Computed values

According to DFT (PBEsol), rhodplumsite (Rh3Pb2S2) has a length of lattice vector a of 5.714 Å, a lattice constant c of 13.79 Å, a crystallographic density Dx of 10.06 g/cc and a mean nearest-neighbour distance of 2.464 Å. When it is measured, a = 5.696 Å (293 K, X-ray diffraction) and the density is 9.74 g/cm³ (rhodplumsite). At the PBE+U level, Eu3In3Bi4 (I-43d, #220) shows a formation energy of -0.42 eV/atom. At the DFT (r2SCAN) level, B2 LiHg (remark: without LO-TO splitting) shows a top zone-centre optical mode of 264 1/cm. According to PET-MAD-S 1.6 (machine-learned potential), InAl2AsP2 (Cm, #8) has a VRH shear modulus G of 38.35 GPa, an E_VRH of 97.16 GPa, a Poisson's ratio (Hill) of 0.267, an empirical Vickers hardness estimate of 5.790 GPa, a longitudinal acoustic velocity (polycrystalline average) of 5.714 km s⁻¹ and a transverse acoustic velocity vT in polycrystalline form of 3.223 km s⁻¹.